compound & space group & functional & theoretical E_g [eV] & lab value \\
\hline
SrP & P-62m & HSE06 & 1.15 & - \\
C14 F8 S4 & P2_1/c & GW (G0W0 from r2SCAN) & 4.51 & - \\
C1 F1 Pa1 & C2/m & HSE06 & 0.79 & - \\
Ag1 Cu1 In2 S8 Sn2 & Imm2 & HSE06 with spin-orbit coupling & 1.38 & - \\
ordered ZnSiAs0.5P1.5 & C2 & HSE06 & 1.88 & - \\
ordered AlSb0.5As0.5 & P-4m2 & GW (G0W0 from HSE06) & 1.73 & - \\
B2 AuZn & Pm-3m & r²SCAN & 0.00 & band gap = 0 eV (CsCl type, a metal, no gap) \\
Be3 Te4 Zn1 & I-42m & HSE06 & 2.72 & - \\
manganese bismuth telluride & R-3m & HSE06 & 1.13 & band gap = 0.17 eV (single crystal, 30 K, infrared interband onset) \\
H7 La1 Mg2 & P4_12_12 & HSE06 & 3.44 & - \\
Hf15 O32 Si1 & P1 & HSE06 & 5.77 & - \\
ordered Na0.25Li0.75NH2 & I-4 & HSE06 & 4.24 & - \\
GdCrB4 & Pbam & HSE06 & 0.00 & - \\
YCuSn2 & P4/nmm & r²SCAN & 0.00 & - \\
Au4 O5 Sb2 & Pnna & r²SCAN & 1.57 & - \\
Sr2Mn2O5 & Pbam & HSE06 & 3.13 & - \\
Cu4MnSe4 & R-3m & HSE06 & 0.00 & - \\
PbGa4O7 & Pmn21 & GW (G0W0 from HSE06) & 5.76 & - \\
Ac6 Pt1 Te5 & C2/m & HSE06 & 0.00 & - \\
ordered Mg0.5Cd0.5GeAs2 & I-4 & HSE06 & 1.11 & - \\
Cd2 In1 Li1 Te4 & I-42m & DD-r2SCANH with spin-orbit coupling & 2.07 & - \\
La3 Pd1 Rh1 & P2_1/c & r²SCAN & 0.00 & - \\
Cl4 Rb2 Sr1 & Pbam & HSE06 & 6.31 & - \\
Ce1 Na6 O5 & Cmcm & HSE06 & 3.83 & - \\